First-principles data

Cu2 Li1 S4 V1 [P-42m] | DFT (LDA) | volume 19.6 Å³ per atom
K5 P2 Rb1 [P3m1], -0.75% biaxial strain in the (0001) plane | DFT (LDA) | volume 32.3 Å³ per atom
CdLa2N2 [I4/mmm] | PET-MAD-S 1.6 (machine-learned potential) (remark: doubtful: it relaxed to a cell whose proportions differ from the given one's by over 8%) | volume 20.2 Å³ per atom
Fe1 La3 Sb1 [P4mm] | AM05 | volume 27.7 Å³ per atom
HfCoNiSi3 [R3m], +0.5% biaxial strain in the (0001) plane | TM | volume 14.3 Å³ per atom
Cu2HgBr2ClI [P1] | DFT-PBEsol | volume 27.4 Å³ per atom
Cd1 S1 Se2 Te1 Zn3 [P1] | PET-MAD-S 1.6 (machine-learned potential) | volume 24.7 Å³ per atom
Co1 Pt8 [I4/mmm] | r2SCAN+rVV10 | volume 14.8 Å³ per atom
Ca1 O6 Si1 Te1 [P312] | PET-MAD-S 1.6 (machine-learned potential) | volume 11.9 Å³ per atom
In4GaPAs4 [Imm2] | DFT (LDA) | volume 25.9 Å³ per atom
V2AlC MAX phase [P63/mmc], -1% biaxial strain in the (11-20) plane | hybrid DFT (HSE06) | volume 11.4 Å³ per atom
Zn1 Zr5 [P4/mmm] | PET-MAD-S 1.6 (machine-learned potential) | volume 21.9 Å³ per atom
Pb3 S4 Sn1 [R-3m] | DFT (LDA) | volume 24.9 Å³ per atom
ZrTiSi [P4/nmm] | WC | volume 17.2 Å³ per atom
Al1 Ga1 N1 Sb1 [P-4m2] | PET-OMat-S (machine-learned potential) | volume 18.8 Å³ per atom
Ni1 Sn1 [P6<sub>3</sub>/mmc] | hybrid DFT (HSE06) | volume 16.9 Å³ per atom; vs measured: volume = 18.18 Å³/atom (diffraction)
AlSe [C2/m] | r2SCAN+D3(BJ) | volume 26.2 Å³ per atom
Cs2BeO2 [I4/mmm] | DFT (LDA) | volume 22.4 Å³ per atom
Cd4 Hg2 S1 Se4 Te1 [Cm] | hybrid DFT (HSE06) | volume 29.5 Å³ per atom
CO2 [R-3m], at 1.5 GPa | HSE06+D3 | volume 13.4 Å³ per atom; vs measured: CO2 (Pa-3) at ambient pressure: volume = 14.82 Å³/atom (150 K, diffraction)
C1 Mg1 N2 [R-3m], +0.5% uniaxial strain along [0001] | hybrid DFT (HSE06) | volume 10.9 Å³ per atom
B2 In1 Zr2 [Cmmm] | r2SCAN-L | volume 15.4 Å³ per atom
Au1 Nb1 Ti1 [P4/nmm] | DFT (LDA) | volume 16.4 Å³ per atom
Bi1 Na1 O6 Ti2 [C2/m] | MACE-MPA-0 (machine-learned potential) | volume 15.9 Å³ per atom